orthorhombic intermetallic FeCoPtNi (space group Pmmm, no. 47), +2% equibiaxial strain in (001)
functional: r²SCAN
net magnetization: 1.51 μB per atom
experiment: unstrained Fe0.25Co0.25Ni0.25Pt0.25 (alloy, Fm-3m): saturation moment per atom = 1.464 μB (magnetization isotherm at 50 K)

orthorhombic Ti2SiGe (space group Pmmm, no. 47)
functional: GGA-PBEsol
cell parameter a: 3.627 angstrom
lattice parameter b: 3.773 angstrom
cell length c: 4.352 angstrom
volumetric mass density: 5.479 g cm⁻³
nearest-neighbor distance averaged over all atoms: 2.617 angstrom
distance from silicon to the closest atom in its first coordination shell: 2.617 angstrom

cubic lead zirconium tin oxide Pb2ZrSnO6 (space group Fm-3m, no. 225)
functional: GGA-PBEsol
cell volume per atom: 13.9 A^3/atom

tetragonal Li2PbPSb (space group P4mm, no. 99)
functional: GGA-PBEsol
cell volume per atom: 22.8 A^3/atom